First-principles data

When LaScH6 (space group R-3m) is calculated with PET-OMat-S (machine-learned potential), the heat of formation is -0.48 eV per atom.
We ran PBEsol on LiCo2O3 (space group C2/c) and found that its heat of formation is -1.18 eV per atom.
We ran PBE on Sc2AgGeN4 (space group P-6m2) and found that its heat of formation is -0.69 eV per atom.
We ran MACE-MPA-0 (machine-learned potential) on W2CoAg (space group Pmmm) and found that its heat of formation is 0.47 eV per atom.
We ran rSCAN on ordered Ta0.8Nb0.2N (space group P-6m2) and found that its heat of formation is -1.36 eV per atom.
We ran PBE on CaV2O6 (space group Fm-3m) and found that its heat of formation is -2.33 eV per atom. Measurements on CaV2O6 (C2/m) find a formation enthalpy of -2330 kJ/mol (298 K).
We ran SevenNet-0+D3(BJ) (machine-learned potential) on ordered W0.25Mo0.75S2 (space group Pmm2) and found that its heat of formation is -1.03 eV per atom.
When Co3VAsO8 (space group C2/m) is calculated with PBE+U, the heat of formation is -1.74 eV per atom.
When HfScN2 (space group P4/nmm) is calculated with PBEsol (remark: doubtful: it includes the strain energy of another functional's geometry), the heat of formation is -2.09 eV per atom.
When CaZrPt4 (space group F-43m) is calculated with PET-OMat-S (machine-learned potential), the heat of formation is -0.83 eV per atom.
When ordered Sc0.5In0.5N (space group P3m1) is calculated with PET-OMat-S (machine-learned potential), the heat of formation is -0.83 eV per atom.
When Ga2AlAs2Bi (space group I-4m2) is calculated with PBEsol+D3(BJ), the heat of formation is -0.13 eV per atom.
When ScAgTi2O6 (space group I-42m) is calculated with optB88-vdW, the heat of formation is -2.96 eV per atom.
When La2CoZrO6 (space group P4/mmm) is calculated with PBEsol, the heat of formation is -2.85 eV per atom.
When LiNi3Cu3Sn (space group Amm2) is calculated with r2SCAN, the heat of formation is -0.02 eV per atom.
When Ba2ZrTe4 (space group I4/mmm) is calculated with PET-OMat-S (machine-learned potential), the heat of formation is -1.30 eV per atom.
When Y2GaAlN4 (space group Imma) (Imma order with 46% unlike pairs) is calculated with TPSS (remark: doubtful: it includes the strain energy of another functional's geometry), the heat of formation is -1.09 eV per atom.
We ran r2SCAN+rVV10 on ordered SnS0.5Se0.5 (space group Amm2) (remark: doubtful: it includes the strain energy of another functional's geometry) and found that its heat of formation is -0.48 eV per atom.
When HgZn2O3 (space group C2) is calculated with MACE-MPA-0 (machine-learned potential), the heat of formation is -1.12 eV per atom.
When LiGaO2 (space group P41212) is calculated with PBEsol, the heat of formation is -2.06 eV per atom.
We ran LDA on NbBGe2 (space group P3m1) and found that its heat of formation is 0.23 eV per atom.
When Ti4NbN5 (space group C2/m) is calculated with r2SCAN, the heat of formation is -1.82 eV per atom.
When NiSi (space group Pmmn) is calculated with PBE, the heat of formation is -0.46 eV per atom. In the lab, NiSi (Pnma) shows a formation enthalpy of -86.3 kJ/mol.
When MgZr2As3Cl (space group P4/mmm) is calculated with AM05, the heat of formation is -0.97 eV per atom.
When AgSn4 (space group P-6m2) is calculated with r2SCAN (remark: doubtful: it includes the strain energy of another functional's geometry), the heat of formation is 0.22 eV per atom.
When AlB3N2P2 (space group P3m1) is calculated with PET-OMat-S (machine-learned potential) (remark: doubtful: it includes the strain energy of another functional's geometry), the heat of formation is -0.21 eV per atom.
When SnSi3CGe3 (space group Cm) is calculated with LDA (remark: doubtful: it includes the strain energy of another functional's geometry), the heat of formation is 0.16 eV per atom.
We ran PBEsol on Mn2AuGa (space group P4/mmm) and found that its heat of formation is -0.01 eV per atom.
When PtFe2 (space group P-3m1) is calculated with PBEsol, the heat of formation is 0.01 eV per atom.
We ran r2SCAN on CaVSi (space group P4/nmm) (remark: doubtful: it includes the strain energy of another functional's geometry) and found that its heat of formation is -0.38 eV per atom.
We ran LDA on ordered Sn0.5Ge0.5 (space group P63mc) and found that its heat of formation is 0.04 eV per atom.
We ran SevenNet-0+D3(BJ) (machine-learned potential) on La2ScTaO7 (space group Cmmm) and found that its heat of formation is -3.28 eV per atom.